At the vdW-DF-C09 level, In2Sc3Ga2P7 (space group I4mm, #107) shows a mean density of states in a window of roughly ±0.4 eV centred on EF of 0.350 states/eV per atom.

At the EAM (force field) level, Fe5Pt4Ni (space group Pmmm, #47) (+2.4% biaxial strain parallel to (001)) shows an energy relative to the unstrained structure of 12.10 meV/atom and a half-trace of the in-plane stress tensor (compression negative) of 6.494 GPa.

At the HSE06 level, K5AgO2Se (space group P4/mmm, #123) (-1% axial strain in the [001] direction) shows a calculated band gap of 2.79 eV.

According to r²SCAN, InS (space group Pnnm, #58) (shear strain of +4.5% between the [010] and [001] directions) has an average nearest-neighbor distance of 2.526 angstrom, a minimum distance from In to its nearest neighbors of 2.526 angstrom and a longest In bond length in the first coordination shell of 2.803 angstrom.

According to r²SCAN, Ca2SeF2 (space group P-3m1) has a calculated band gap of 3.21 eV.

At the r²SCAN level, SiPd2 (space group I4/mmm, #139) shows an atomic volume of 14.1 Å^3/atom. In the lab, SiPd2 (P-62m) shows a volume of 13.94 Å³/atom (diffraction).

At the HSE06 level, NiPbH6 (space group R-3m, #166) (+2.4% (10-10) biaxial strain, out-of-plane dimension fixed) shows a calculated band gap of 3.09 eV.

At the optPBE-vdW level, AgCuHgGeTe4 (space group I-4) shows a formation enthalpy of -0.07 eV/atom.

According to HSE06, SiSe2 (space group P21/c) has a calculated band gap of 3.14 eV. In experiments on SiSe2 (phase not stated), the band gap is 2.4 eV.

At the HSE06 level, Mn4SiC2As (space group P-6m2, #187) (remark: not the ground state) shows a calculated band gap of 0.00 eV.

At the PET-OMat-S (machine-learned potential) level, Ag2PuCl6 (space group C2/m) (remark: without LO-TO splitting) shows a highest optical phonon frequency at Γ of 271 1/cm.

According to HISS, CBrN (space group Pmmn, #59) has a calculated min. direct gap of 6.907 eV.

According to PET-OMat-S (machine-learned potential), LaAg4In (space group Cmmm, #65) has an atomic volume of 22.5 Å^3/atom.

At the GGA-PBEsol level, fluorite-type PtSn2 (+0.75% biaxial strain parallel to (111)) shows an atomic volume of 22.6 Å^3/atom. In the lab, unstrained PtSn2 (Fm-3m) shows a volume of 22.25 Å³/atom (diffraction).

At the WC level, ZrTa6C7 (space group C2/m, #12) (+1% biaxial strain parallel to (001)) shows a mean density of states in a window of roughly ±0.4 eV centred on EF of 0.302 states/eV per atom.

According to GFN1-xTB (tight binding), Sn3Si (space group Pmma, #51) has an atomic volume of 30.6 Å^3/atom.

At the WC level, TaFe (space group Pm-3m) (spins parallel) shows a mean density of states in a window of roughly ±0.4 eV centred on EF of 0.803 states/eV per atom, a spin polarisation in the vicinity of the Fermi level of 57.99 % and a highest spin magnetic moment among all atomic sites of 1.160 Bohr magnetons.

At the PET-MAD-S 1.6 (machine-learned potential) level, Y4Au3Sb (space group I4/mmm, #139) (same cell size and shape as Ca4Au3Sb) shows a Voigt–Reuss–Hill shear modulus of 19.15 GPa, a Hill-averaged Young's modulus of 52.74 GPa, a C11 of 101.8 GPa, a C12 of 58.84 GPa, a C13 of 54.67 GPa and a C33 of 104.0 GPa.

At the N12-SX level, Hf2SnS5Se (space group P3m1) shows a calculated min. direct gap of 2.347 eV and a median energy of optical transitions of 6.095 eV.

At the GGA-PBEsol level, GdKSe2 (space group R-3m, #166) shows a C44 of 24.03 GPa, a highest spin magnetic moment among all atomic sites of 6.775 Bohr magnetons, a Poisson's ratio (Hill) of 0.241, a polycrystalline longitudinal sound velocity of 3.680 km/s, a transverse acoustic velocity vT in polycrystalline form of 2.150 km/s and a Debye temperature derived from elastic moduli of 231.7 K.

According to rev-vdW-DF2, TiTe3 (space group P21/m) (+1.5% uniaxial strain along [100]) has a mean density of states in a window of roughly ±0.2 eV centred on EF of 0.403 states/eV per atom, an energy relative to the unstrained structure of 1.863 meV/atom and a uniaxial stress σ (positive in tension) of 1.499 GPa.

At the SevenNet-l3i5 (machine-learned potential) level, MgInSnAs (space group P4mm) (remark: without LO-TO splitting) shows a highest optical phonon frequency at Γ of 191 1/cm.

At the SevenNet-l3i5 (machine-learned potential) level, YFe2NiGa4 (space group R-3m, #166) shows a Voigt–Reuss–Hill shear modulus of 34.30 GPa, a Hill-averaged Young's modulus of 92.78 GPa, a C11 of 187.6 GPa, a C12 of 98.55 GPa, a C13 of 70.54 GPa and a C33 of 123.7 GPa.

According to r²SCAN, MgSc2HfO (space group P4/mmm, #123) has a formation enthalpy of -1.21 eV/atom.